Computed values

BEEF-vdW gives hexagonal rhenium diboride in P6<sub>3</sub>/mmc a bulk modulus K of 335 GPa. Experiment gives it a bulk modulus of 317 GPa (polycrystal, 300 K, resonant ultrasound spectroscopy).

r²SCAN+D3 gives palladium cobaltate delafossite a bulk modulus K of 235 GPa. Measurements on it find a bulk modulus of 224 GPa (3-layer polytype, powder, high-pressure XRD to 10 GPa).

MS2, Reuss's bound, as under hydrostatic pressure predicts that 1T-titanium diselenide has a bulk modulus K of 14 GPa.

HSE06 gives Cs2AgBiBr6 in Fm-3m a bulk modulus K of 21 GPa. In experiments on it, the bulk modulus is 27.3 GPa.

rVV10 gives alunite (KAl<sub>3</sub>(SO<sub>4</sub>)<sub>2</sub>(OH)<sub>6</sub>) a bulk modulus K of 69 GPa.

r²SCANh predicts that monazite europium phosphate has a bulk modulus K of 128 GPa. Measurements on EuPO4 (P21/c) find a bulk modulus of 127 GPa (polycrystal).

r²SCAN+rVV10 gives zinc tungstate (ZnWO<sub>4</sub>) in P2/c a bulk modulus K of 169 GPa. In experiments on it, the bulk modulus is 145 GPa (wolframite, powder, high-pressure x-ray diffraction).

vdW-DF3-opt2 predicts that matlockite-type strontium chlorofluoride has a bulk modulus K of 56 GPa. Experimentally, it has a bulk modulus of 61 GPa.